We ran r2SCAN+D3(BJ) on SrMgPO$_{4}$F (space group No. 15) and found that its calculated E$_{g}$^dir is 6.326 eV.

We ran HISS+SOC on Al5P2AsSb2 (space group R3m) (-1% biaxial strain in the (0001) plane) and found that its calculated E$_{g}$^dir is 1.384 eV, its elastic strain energy is 2.502 meV atom⁻¹ and its average in-plane stress (tensile positive) is -1.694 GPa.

We ran MVS on InAl2P3 (space group P3m1) and found that its calculated E$_{g}$^dir is 3.011 eV.

We ran DFT (PBEsol) on ordered In$_{0.5}$Al$_{0.5}$Sb (space group No. 156) (-2.25% biaxial strain in the (0001) plane) and found that its calculated E$_{g}$^dir is 0.398 eV.

When hafnium diselenide (HfSe$_{2}$) (space group No. 186) is calculated with HSE06 hybrid DFT, the calculated E$_{g}$^dir is 2.226 eV. Experimentally, HfSe2 (1T, P-3m1) has a smallest direct gap of 2.02 eV (reflectivity).

When zinc tin phosphide (ZnSnP$_{2}$) (space group No. 115) (+0.8% biaxial strain in the (001) plane) is calculated with CAM-B3LYP, the calculated E$_{g}$^dir is 3.711 eV. In the lab, ZnSnP2 (chalcopyrite, I-42d) shows a band gap of 1.45 eV (300 K, direct, undoped).

When Mg2SiO4 (space group Cmc21) (at 5 GPa) is calculated with DFT (PBEsol), the calculated E$_{g}$^dir is 4.977 eV. Experiment gives Mg2SiO4 (forsterite, Pnma) at ambient pressure a band gap of 8.8 eV (298 K, approximate value).

We ran LAK on ordered Rb$_{0.5}$K$_{0.5}$Ba$_{0.5}$Sr$_{0.5}$Cl$_{3}$ (space group No. 146) and found that its calculated E$_{g}$^dir is 5.664 eV.

We ran BLYP on Pb$_{4}$SnTe$_{5}$ (space group No. 139) and found that its calculated E$_{g}$^dir is 0.792 eV. As measured, Pb0.8Sn0.2Te (alloy, Fm-3m) has a band gap of 0.21 eV (300 K, p-type, near-surface region, from extrapolation of capacitance curve, electrolyte capacitance-voltage).

When SrPbCdO$_{2}$ICl (space group No. 8) is calculated with RS-DDH, the calculated E$_{g}$^dir is 4.588 eV.

We ran HSE06+D3(BJ) on BiSAt (space group No. 11) (+4.5% uniaxial strain along [100], other dimensions held) and found that its calculated E$_{g}$^dir is 2.010 eV.

When HgV2O6 (space group C2/m) is calculated with MS2, the calculated E$_{g}$^dir is 2.735 eV.

We ran HSE06 hybrid DFT on ordered Mg$_{0.5}$Zn$_{0.5}$S$_{0.75}$Se$_{0.25}$ (space group No. 156) (+1% uniaxial strain along [11-20]) and found that its calculated E$_{g}$^dir is 2.912 eV, its elastic strain energy is 0.469 meV atom⁻¹ and its longitudinal stress in uniaxial tension (+) or compression (−) is 0.676 GPa.

We ran HSE06 hybrid DFT on Hg2ZnSTe2 (space group Cm) and found that its calculated E$_{g}$^dir is 0.510 eV and its directional harmonic mean hole mass ⟨1/m$_{h}$*⟩⁻¹ is 0.121 mₑ.

We ran HSE06 hybrid DFT on ordered Mg$_{0.25}$Cd$_{0.75}$Te (space group No. 115) (on the lattice of MgZn3Te4) and found that its calculated E$_{g}$^dir is 2.392 eV.

We ran PBE0 on ZnAl$_{2}$GeN$_{4}$ (space group No. 121) and found that its calculated E$_{g}$^dir is 4.935 eV.

We ran MN12-SX on Cs$_{2}$KOBr (space group No. 123) (on the lattice of Cs2KOI) (remark: doubtful: the run may have ended in a false, metastable or unconverged electronic or spin state) and found that its calculated E$_{g}$^dir is 0.730 eV.

We ran revPBE0 on AlB4P3As2 (space group R3m) (at 1.5 GPa) and found that its calculated E$_{g}$^dir is 3.188 eV.

We ran GW (G0W0 from r2SCAN) on AgZnSO4F (space group C2/c) (on the lattice of NaZnSO4F) and found that its calculated E$_{g}$^dir is 5.625 eV.

We ran DFT (PBEsol) on AgAuCuVTe$_{4}$ (space group No. 16) and found that its calculated E$_{g}$^dir is 0.703 eV.

We ran GLLB-SC on Cd3ZnS3Te (space group Pm) (-1% biaxial strain in the (010) plane) and found that its calculated E$_{g}$^dir is 1.778 eV.

When ordered GaP$_{0.5}$As$_{0.5}$ (space group No. 11) is calculated with evGW0@r2SCAN, the calculated E$_{g}$^dir is 0.987 eV. Experiment gives GaP0.5As0.5 (alloy, F-43m) a smallest direct gap of 2.04 eV (polycrystal, 1e+17 carriers per cm³, 300 K, electroreflectance).

When ordered Sn$_{0.6}$Si$_{0.3}$Ge$_{0.1}$ (space group No. 160) (at 6 GPa) is calculated with HSE06 hybrid DFT, the calculated E$_{g}$^dir is 0.331 eV.

When NaInRuH6 (space group P312, no. 149) is calculated with HSE06 hybrid DFT, the calculated E$_{g}$^dir is 3.327 eV.